r²SCAN+U, with independent particles gives VSbO5 (space group C2/c) (gap: own, wavelength: 365, period: 100, width: 30, height: 150) a film's refractive index n at 365 nm of 2.68 and a film's extinction coefficient k at 365 nm of 0.28. r²SCAN gives inverse perovskite Ca3SnO a lattice thermal conductivity in its best direction at 300 K by the Boltzmann equation in r2SCAN of 6.97 W/(m K). r²SCAN gives Mn8Si2B3 (space group Pmmn, No. 59) a formation energy of -0.32 eV per atom. r²SCAN+rVV10 predicts that the PbAlIO6 (0001) surface (space group P312, No. 149) has an ionization energy of 5.73 eV. r²SCAN predicts that L21 Cu2ZrIn has a volume of 16.3 Å³ per atom. Experimentally, it has a volume of 16.15 Å³/atom (diffraction). r²SCAN predicts that the (221) surface of Mg7Pd2Ga2 (space group C2/m) has a surface energy of 0.91 J/m². r²SCAN gives the Sr2Ge (110) surface (space group Fm-3m, No. 225) a surface energy of 0.59 J/m². AMSET without the carriers' screening of phonons (r²SCAN's bands fitted to HSE06's, with spin-orbit coupling) predicts that Mg2ZnS3 (space group Cc) has a mobility of electrons at 600 K by AMSET of 49 cm²/(V s), a peak power factor with electrons at 600 K by AMSET of 3.0 μW/(cm K²), a Seebeck coefficient with 10¹⁹ electrons per cm³ at 600 K by AMSET of -209 μV/K, a peak figure of merit with electrons at 600 K for an assumed lattice of 0.15, a mobility of electrons at 600 K by AMSET along the second-best axis of 47 cm²/(V s) and a rate at which polar phonons scatter electrons in the pure crystal at 600 K of 128.1 per ps. MPB, on r²SCAN with the gap of HSE06 gives MgBe2Te3 (space group Cmc2_1, No. 36) a least pitch of two waveguides at 1550 nm of 1609 nm. r²SCAN with the coupling to phonons predicts that Na3BaGe3 (space group C2/m, No. 12) (spin-orbit: if heavy) has a Sommerfeld coefficient γ in r2SCAN, with any correction for spin-orbit coupling of 5.63 mJ/(mol K²). r²SCAN gives Ti3ZnC2 (space group P63/mmc) a density of 5.14 g/cm³, an energy above competing phases of 31 meV/atom, a cohesive energy of 5.90 eV/atom and a states at Fermi level of 0.33 per eV per atom. r²SCAN+rVV10 predicts that Ag2HgSiS4 (space group I-42m) has a volume of 22.1 Å³ per atom. r²SCAN gives the Ca6Al7O16F (100) surface (space group I-42d, No. 122) (remark: may be polar) a surface energy of 1.49 J/m². the bands' velocities (r²SCAN, with PBEsol's spin-orbit correction) gives HfZrTi2P2 (space group I4mm, No. 107) a plasma energy in r2SCAN, with any correction for spin-orbit coupling of 3.65 eV. HSE06 predicts that calcite-type AlBO3 (space group R-3c, No. 167) (temperature: 300) has a lattice thermal conductivity in its best direction at 300 K by the Boltzmann equation in HSE06 of 42.97 W/(m K), a mean lattice thermal conductivity with one isotope of each element at 300 K by the Boltzmann equation in HSE06 of 42.77 W/(m K), a share of the heat-carrying phonons' scattering that is by four-phonon collisions at 300 K by the Boltzmann equation in HSE06 of 3.3 %, a free path beyond which half of the heat is carried at 300 K by the Boltzmann equation in HSE06 of 35.5 nm, a lattice thermal conductivity along a at 300 K by the Boltzmann equation in HSE06 of 42.97 W/(m K) and a lattice thermal conductivity along b at 300 K by the Boltzmann equation in HSE06 of 42.97 W/(m K). PBEsol gives WRh2Zn (space group Fm-3m, No. 225) a formation energy of -0.09 eV per atom. r²SCAN gives Sr2BiTaO6 (space group C2/m, No. 12) a bulk modulus of 139 GPa. G0W0 with spin-orbit coupling predicts that Ba3Hf2O7 (space group I4/mmm, No. 139) has a theoretical band gap of 5.66 eV. Boltzmann equation in r²SCAN+rVV10 predicts that Ba2TeCl2 (space group P-3m1, No. 164) has a ratio of the best direction's lattice thermal conductivity to the worst's at 300 K by the Boltzmann equation in r2SCAN of 1.09, a lattice thermal conductivity in its worst direction at 300 K by the Boltzmann equation in r2SCAN of 3.15 W/(m K), a mean width of the phonons, as a share of their frequency, in r2SCAN with dispersion forces at 300 K of 1.7 % and a mean lattice thermal conductivity at 300 K by the Boltzmann equation in r2SCAN of 3.24 W/(m K). HSE06 with spin-orbit coupling predicts that AgTe (space group C2/m) has an inversion energy by HSE06 (negative if inverted) of 0.59 eV, a band gap by HSE06 with spin-orbit coupling of 0.00 eV and a topological band gap by HSE06 of 0.00 eV. r²SCAN predicts that the (100) surface of Ga3AlP4 (space group P-43m) has a surface energy of 1.24 J/m². r²SCAN predicts that GaAs has a share of the positive part of the expansion at 300 K that modes with a negative Grüneisen parameter cancel, by r2SCAN of 8 % and a mean linear thermal expansion at 300 K in the full quasi-harmonic approximation by r2SCAN of 6.6 10⁻⁶/K. Experiment gives it a linear thermal expansion coefficient of 5.8 10⁻⁶/K (300 K). HSE06 predicts that LiGe3SbTe5 (space group R3m) has a theoretical least direct gap of 1.08 eV. HSE06 gives rock-salt SrSe a theoretical band gap of 3.06 eV. When it is measured, the band gap is 3.81 eV (NaCl type, single crystal, 2 K, indirect, X conduction band to Γ valence band). phonons at Γ and the response to a field (r²SCAN) predicts that Au4SiO4 (space group P4_2/n, No. 86) has a static permittivity, as AMSET was given it of 8.4 and a polar phonon's effective energy of 55 meV. r²SCAN+rVV10 predicts that the Cs2SiSe4 (31-2) surface (space group C2/m, No. 12) has a surface energy of 0.28 J/m². r²SCAN gives Sc4CoZn3 (space group Im-3m, No. 229) a shear modulus of 53 GPa and a Young's modulus of 132 GPa. HSE06, of the electrons alone, at long wavelengths gives zircon (ZrSiO4) a birefringence of 0.057 and a refractive index of 1.918. Measurements on it find a size of the birefringence of 0.055 (zircon, at 589 nm) and a refractive index of 1.923 (zircon, at 589 nm, approximate). r²SCAN gives Ag2HgSiSe4 (space group I-42m, No. 121) a density of 6.10 g/cm³, an energy above competing phases of 16 meV/atom and a cohesive energy of 2.94 eV/atom. G₀W₀@r²SCAN, with spin-orbit coupling where it matters, averaged at 300 K, over all directions predicts that AgV3O8 (space group P2_1/m, No. 11) has a mean hole mass by G0W0 of 7.59 mₑ. r²SCAN+U gives the wolframite-type MnMoO4 (010) surface (space group P2/c, No. 13) a surface energy of 0.48 J/m². r²SCAN predicts that LaZnSn (space group P63/mmc) has a volume of 26.3 Å³ per atom.